DFT results

[anisotropic Eliashberg theory in PBEsol] La3Te2I2 [R-3m]: superconducting transition temperature from anisotropic Eliashberg theory = 0.8 K
[anisotropic Eliashberg theory in PBEsol] NbTiHf2Ge2 [P42/mmc]: superconducting transition temperature from anisotropic Eliashberg theory = 1.1 K
[anisotropic Eliashberg theory in PBEsol] rock-salt LaTe [Fm-3m]: superconducting transition temperature from anisotropic Eliashberg theory = 0.2 K [lab value: superconducting temperature = 1.48 K (NaCl type)]
[anisotropic Eliashberg theory in PBEsol] cubic Laves phase Ni2Ca: superconducting transition temperature from anisotropic Eliashberg theory = 0.0 K
[anisotropic Eliashberg theory in PBEsol] Al4CaNa [F-43m]: superconducting transition temperature from anisotropic Eliashberg theory = 4.6 K
[anisotropic Eliashberg theory in PBEsol] AlAgTi2 [I4/mmm]: superconducting transition temperature from anisotropic Eliashberg theory = 2.9 K
[anisotropic Eliashberg theory in PBEsol] full-Heusler Ga2RhLi: superconducting transition temperature from anisotropic Eliashberg theory = 3.7 K [lab value: superconducting temperature = 2.4 K (by heat capacity and magnetic susceptibility, on a polycrystal)]
[anisotropic Eliashberg theory in PBEsol] NaCu2S2 [P-3m1]: superconducting transition temperature from anisotropic Eliashberg theory = 0.0 K